orthorhombic silver copper sulfide in Cmcm, (001)-plane biaxial strain: -3% | HSE06 | calculated Eg^dir: 0.674 eV; vs measured: unstrained AgCuS (room-temperature orthorhombic (beta), Cmc21): band gap = 0.9 eV (optical diffuse reflectance)
orthorhombic C2H6IAs in Pbca | DD-PBE0+SOC | calculated Eg^dir: 5.016 eV
tetragonal Al2SSe2 in I4_1md, ε_[110] = -1.2%, uniaxial | HSE06 | calculated Eg^dir: 3.592 eV | hole effective mass (harmonic mean over directions): 0.525 mₑ | strain energy: 0.184 meV atom⁻¹ | applied uniaxial stress (σ > 0 for tension): -0.165 GPa
trigonal Al2MgGeO6 in P-3m1, (0001)-plane biaxial strain: -2.4% | GW (G0W0 from HSE06) | calculated Eg^dir: 4.001 eV
monoclinic GaSc3In2N6 in Pm | GW (G0W0 from r2SCAN) | calculated Eg^dir: 2.567 eV
tetragonal C5H12Te4 in I-4 | DD-RSH-CAM | calculated Eg^dir: 4.334 eV
Mg2Si in Fm-3m | GW (G0W0 from PBE) | calculated Eg^dir: 2.377 eV; vs measured: smallest direct gap = 2.17 eV (roughly, at 77 K, by reflectivity)
Sn3SeTe2 in P-3m1, on the lattice of Pb3SeTe2 | HSE06 | calculated Eg^dir: 0.349 eV